Formula	Symmetry	Case	Functional	Remark	Result	measured
GaNiY2Si5	Amm2	-	r²SCAN	-	volume 18.0 Å³ per atom	-
ULa6O12	R-3	(21-31) slab	r²SCAN	-	surface energy 0.88 J/m²	-
RbAg2AsS4	I-42m	(101) surface	r2SCAN+rVV10	-	surface energy 0.34 J/m²	-
Ti3ON3	I-43m	-	linear response in r2SCAN	-	electron-phonon coupling λ 0.56	-
FePS	P21/c	-	r²SCAN	-	lattice thermal conductivity along a at 300 K by the Boltzmann equation in r2SCAN 61.86 W/(m K); lattice thermal conductivity along b at 300 K by the Boltzmann equation in r2SCAN 64.25 W/(m K); lattice thermal conductivity along c at 300 K by the Boltzmann equation in r2SCAN 65.76 W/(m K); free path beyond which half of the heat is carried at 300 K by the Boltzmann equation in r2SCAN 76.7 nm; mean lattice thermal conductivity with one isotope of each element at 300 K by the Boltzmann equation in r2SCAN 67.57 W/(m K); share of the heat-carrying phonons' scattering that is by four-phonon collisions at 300 K by the Boltzmann equation in r2SCAN 4.7 %	-
TaVW	Imma	-	the bands' velocities (r2SCAN, with PBEsol's spin-orbit correction)	-	plasma energy in r2SCAN, with any correction for spin-orbit coupling 4.21 eV	-
Er5Co2Te2	Cmcm	-	r2SCAN+rVV10	-	energy of formation -0.81 eV per atom	-
InMg2LiTe4	I-42m	-	r2SCAN's bands fitted to HSE06's (with spin-orbit coupling)	-	band gap of the bands used, in HSE06 with spin-orbit coupling 2.45 eV	-
Zn2PtO4	Imma	-	the Bethe-Salpeter equation (on r2SCAN's bands)	-	binding energy of the lowest singlet exciton by the Bethe-Salpeter equation 0.335 eV; separation of the lowest singlet from the first that isn't dark 286 meV	-
chalcopyrite SnZnP2	-	-	strained cells' stresses (r2SCAN)	-	longitudinal modulus, as AMSET was given it 132 GPa	-
TaHf3C4	R-3m	-	r²SCAN	-	root-mean-square Fermi velocity 7.48 10⁵ m/s; plasma frequency along a 5.04 eV; plasma frequency along b 5.04 eV; plasma frequency along c 4.60 eV	-
ZnRh2O4	Fd-3m	-	Boltzmann equation in r2SCAN	-	share of the lattice thermal conductivity that is tunnelling between modes at 300 K by the Boltzmann equation in r2SCAN 0.79 %; ratio of the best direction's lattice thermal conductivity to the worst's at 300 K by the Boltzmann equation in r2SCAN 1.00; lattice thermal conductivity in its worst direction at 300 K by the Boltzmann equation in r2SCAN 52.54 W/(m K); mean width of the phonons, as a share of their frequency, at 300 K by the Boltzmann equation in r2SCAN 0.34 %; mean lattice thermal conductivity at 300 K by the Boltzmann equation in r2SCAN 52.54 W/(m K); mean lattice thermal conductivity in r2SCAN at 300 K in grains of 20 nm 9.22 W/(m K)	-
Rb2Ce3O6	C2/m	-	r²SCAN	-	shear modulus 30 GPa; Young's modulus 76 GPa	-
Ti2AlO5	C2/m	(201) slab	r²SCAN	-	work function 3.45 eV	-
GaZnLuO4	P2/m	-	HSE06	-	calculated band gap 3.87 eV	-
Al12V	Im-3	-	r²SCAN	-	shear modulus 52 GPa; Young's modulus 132 GPa	-
CoKO2	P63/mmc	-	r2SCAN+U	-	net moment 0.00 μB per atom	-
ilmenite-type ZnSnO3	R-3	-	r²SCAN	-	static permittivity 13.8	-
Zn4SeS3	Pmm2	-	HSE06	-	calculated least direct gap 3.01 eV	-
Ag2SiO3	P212121	-	TASK	-	calculated excess of the least direct gap over the band gap in TASK 0.00 eV	-
CoVNb	Amm2	-	r²SCAN	-	ratio of the second-greatest to the greatest of the three principal plasma energies 0.99; share of sunlight that a flat surface absorbs 36 %; transmittance of daylight through a film 200 nm thick 0.00 %; plasmonic quality −ε1/ε2 at 555 nm 0.06; reflectance at 555 nm 61 %; contrast of the reflectance between polarisations at 555 nm 2 points	-
Be2Si2As3P	C2	-	full matrix elements in PBEsol, on HSE06's bands	-	electron mobility from full matrix elements 590 cm²/(V s); hole mobility from full matrix elements 620 cm²/(V s)	-
Ta3S2	I4/mmm	-	Ziman's formula (on r2SCAN's electron-phonon coupling, with PBEsol's spin-orbit correction)	-	rise of the phonon-limited resistivity with temperature at 300 K in r2SCAN, with any correction for spin-orbit coupling 0.360 % per K	-
AgIn3Sb2Te2	P-4m2	-	r2SCANh	-	energy of formation -0.35 eV per atom	-
1T-HfSe2	-	-	r2SCAN+rVV10	-	bulk modulus 35 GPa	-
NaBaCe2(CO3)4F	P63/mmc	-	r2SCAN+U	-	highest vibration at Γ, without the longitudinal shift 1491 cm⁻¹; share of the strongest infrared line in the strength of all 55 %; strength of the strongest infrared line 8570 km/mol per formula unit; strength per volume of all the infrared lines 60.20 km/mol per Å³; frequency of the strongest infrared line 1413 cm⁻¹	-
α-FeBiO3	-	-	HSE06, on the structure from r2SCAN+U, of the electrons alone, at long wavelengths	-	birefringence 0.126; refractive index 2.518	size of the birefringence 0.34 (at 550 nm, optically negative, 297 K, retardation measured on an oblique cut); FeBiO3 (R3c): refractive index 2.6 (film, at 635 nm, transmission)
HgTb2O4	C2/m	-	r2SCANh	4f moments left out	net moment 0.00 μB per atom	-
Li8Fe4O11	P1	-	HSE06, on the structure from r2SCAN+U+rVV10, of the electrons alone, at long wavelengths	-	birefringence 0.332; refractive index 2.130	-
Ni4Ir	I4/m	-	r²SCAN	-	energy of formation 0.01 eV per atom	-
Zn4Se3S	I-42m	temperature: 300, bands: hse06, carriers: electrons, doping: 19	perturbation theory (r2SCAN)	-	electronic permittivity, as AMSET was given it 6.1	-
AlNbTiC	P-3m1	-	r2SCAN, from the optical spectrum	-	plasma energy of the free electrons 3.25 eV	-